{"compound": "tetragonal Zr5Ru4Cu", "space_group": "P4/mmm", "method": "WC", "remark": "doubtful: it includes the strain energy of another functional's geometry", "formation energy [eV/atom]": -0.55}
{"compound": "fluorite PuO2", "method": "HSE06", "largest spin moment on one atom [μB]": 3.728}
{"compound": "tetragonal CaPtSiGe2", "space_group": "I4mm", "system": "La_Ca center, 10% La doping", "method": "OFR2", "density of states within about 0.4 eV of the Fermi level [states/eV per atom]": 0.330}
{"compound": "rhombohedral WMoSe4", "space_group": "R3m", "method": "HSEsol+SOC", "computed widest gap near the Fermi level [eV]": 1.307, "computed gap between filled and empty levels [eV]": 1.307, "experimental value": "Mo0.5W0.5Se2 (monolayer, P63/mmc): optical gap 1.63 eV (monolayer, 12 K, photoluminescence)"}
{"compound": "tetragonal TlAlPo2(101) surface", "space_group": "I4/mcm", "system": "8.1 Å slab", "method": "HSE12", "electron affinity [eV]": 3.33}
{"compound": "hexagonal IrB3", "space_group": "P-6m2", "system": "neutral Vac_Ir center, Ir-rich limit, 72-atom supercell", "method": "PBEsol", "remark": "doubtful", "formation energy [eV]": 0.35}
{"compound": "orthorhombic V2NiPt3Si6", "space_group": "Fmm2", "method": "PET-OMat-S (machine-learned potential)", "formation energy [eV/atom]": -0.42}
{"compound": "orthorhombic V11Pt", "space_group": "Immm", "method": "r2SCAN", "formation energy [eV/atom]": -0.20}